Q: What does HSE06 give for CaMg5Se6 (space group #12) (pressure: 8 GPa)?
A: The calculated Eg is 3.23 eV.

Task: estimate the r²SCAN result for Zn2As2O7 (zinc pyroarsenate) (space group #12) (remark: without LO-TO splitting).
Answer: highest Γ-point phonon frequency 985 cm^-1

Q: What does SCAN+rVV10 give for Cu3Ge (tricopper germanide) (space group #139)?
A: The density of states N(E) averaged over approximately EF ± 0.2 eV is 0.240 states/eV per atom, the mean Fermi speed is 9.053 10⁵ m/s and the ΔE (vs. Pm-3m phase) is -0.36 meV per atom.

Task: estimate the SOGGA result for Cs2K2ZnAs2 (space group R-3m) (on the lattice of Cs2K2ZnSb2).
Answer: lowest zone-center optical phonon frequency (negative if imaginary) 33.58 cm^-1

Task: estimate the DD-RSH-CAM result for Ce2N2Te (space group #164).
Answer: calculated Eg 1.05 eV

Q: What does PET-OMAD-S (machine-learned potential) give for Na2ZnSiS4 (space group #82) (remark: without LO-TO splitting)?
A: The highest Γ-point phonon frequency is 510 cm^-1.

Task: estimate the PBEsol result for ScNi2P2 (space group #139) (remark: without LO-TO splitting).
Answer: highest Γ-point phonon frequency 498 cm^-1

Q: What does rVV10 give for I2Br (space group #5) (+1% [010] uniaxial strain)?
A: The calculated Eg is 0.90 eV.

Task: estimate the r²SCAN result for Ge2SnS2Se (space group #156) (remark: doubtful: it relaxed to a cell whose proportions differ from the given one's by over 8%).
Answer: second-order elastic constant C13 24.36 GPa, second-order elastic constant C33 17.20 GPa, second-order elastic constant C44 25.75 GPa, isotropic Poisson ratio (VRH) 0.243, polycrystalline longitudinal sound velocity 3.194 km/s and shear sound speed (polycrystalline) 1.861 km/s

Task: estimate the MS-PBEl result for Li5GaO4 (space group P2/m).
Answer: volume 8.3 A^3/atom
When Li5GaO4 (Pbca) is measured, the volume is 9.60 Å³/atom (diffraction).

Task: estimate the TM result for Hf3C2 (space group #164) (cell parameters taken from Sc3C2).
Answer: density of states N(E) averaged over approximately EF ± 0.2 eV 0.666 states/eV per atom

Task: estimate the HSEsol result for L12-ordered AgCu3.
Answer: volume 12.9 A^3/atom